With PBEsol, we obtain for KRhSe₂ (potassium rhodium selenide) [#166] a bulk modulus of 58 GPa. With PET-OMat-S+D3(BJ) (machine-learned potential), we obtain for S₃Se₃Sn₂Ti [#146] a bulk modulus of 37 GPa. Calculations on Ge₂SeTe [#123] with PBEsol yield a bulk modulus of 52 GPa. As measured, Ge2SeTe (alloy, R3m) has a bulk modulus of 43 GPa (synchrotron powder XRD in a diamond anvil cell). With HSE06, we obtain for intermetallic MoIrCu₄ [#216] a bulk modulus of 220 GPa. With EAM (force field), we obtain for intermetallic Al₂Co₅Ni [#139] a bulk modulus of 129 GPa. Calculations on Fe3As [P63/mmc] with PBEsol yield a bulk modulus of 140 GPa. Calculations on Zr2TiVS8 [P-3m1] with SevenNet-0+D3(BJ) (machine-learned potential) yield a bulk modulus of 40 GPa. With r²SCAN, we obtain for TaAu2 [Immm] a bulk modulus of 206 GPa. With r²SCAN, we obtain for intermetallic Co₂PdAl₄ [#44] a bulk modulus of 148 GPa. Calculations on intermetallic Mn₂In₃ [#83] (lattice parameters set to Ti₂In₃ values) with r²SCAN yield a bulk modulus of 57 GPa. With HSE06+D3, we obtain for CO₂ [#64] (at a pressure of 0.5 GPa) a bulk modulus of 11 GPa. Measurements on CO2 (I, Pa-3) at ambient pressure find a bulk modulus of 6.1 GPa. With PET-OMAD-S (machine-learned potential), we obtain for intermetallic ZrTa₃Zn₂ [#42] a bulk modulus of 160 GPa. With SevenNet-0+D3(BJ) (machine-learned potential), we obtain for HNaS [#11] (lattice parameters set to NaHSe values) a bulk modulus of 11 GPa. Calculations on intermetallic WIr₂Co [#40] with SevenNet-0 (machine-learned potential) yield a bulk modulus of 290 GPa. Calculations on CS₂ [#136] with optB88-vdW yield a bulk modulus of 7 GPa. Calculations on intermetallic Sr₃Al₂Sn₄ [#12] with PET-OMat-S (machine-learned potential) yield a bulk modulus of 34 GPa. Calculations on Al₆AsNP₄ [#156] with BEEF-vdW yield a bulk modulus of 86 GPa. Calculations on intermetallic Ta₂Ag₉Ni [#123] (lattice parameters set to Ta₂Pt₉Ni values) with SevenNet-0 (machine-learned potential) yield a bulk modulus of 212 GPa. With PBEsol, we obtain for Ba2AlO4 [I4/mmm] a bulk modulus of 100 GPa. Calculations on Mg3Cd2ZnSe6 [P3m1] with PBEsol yield a bulk modulus of 51 GPa. With PET-MAD-S 1.6 (machine-learned potential), we obtain for AsC₂SeZr₄ [#187] a bulk modulus of 147 GPa. With PET-OMat-S (machine-learned potential), we obtain for Hg₅S₃Se₃Zn [#156] a bulk modulus of 47 GPa. Calculations on Mn2Co3Ge [P-3m1] (at 6 GPa) with r²SCAN yield a bulk modulus of 239 GPa. With r²SCAN, we obtain for Mo₄NiGaS₈ (molybdenum nickel gallium sulfide) [#216] (lattice parameters set to Cr₄NiGaS₈ values) a bulk modulus of 129 GPa. With HSE06, we obtain for intermetallic BaSrPb [#129] a bulk modulus of 22 GPa. Calculations on Ba₃OP₂Zn [#123] with MACE-MPA-0 (machine-learned potential) yield a bulk modulus of 33 GPa. Calculations on NaZnBiSb (sodium zinc bismuth antimonide) [#139] with r²SCAN yield a bulk modulus of 26 GPa. With PET-OMat-S (machine-learned potential), we obtain for intermetallic Gd₂Zn₂Cu [#12] a bulk modulus of 59 GPa. Calculations on ScHfAu4Si2 [Amm2] (on the lattice of ScHfPt4Si2) with r²SCAN yield a bulk modulus of 229 GPa. With PET-MAD-S 1.6 (machine-learned potential), we obtain for RhSi₂ (rhodium silicide) [#225] (lattice parameters set to RhGe₂ values) a bulk modulus of 106 GPa. Calculations on GeHfO₃ [#160] with HSE06 yield a bulk modulus of 134 GPa. Calculations on Fe₃Se (iron selenide) [#63] with PBEsol yield a bulk modulus of 147 GPa.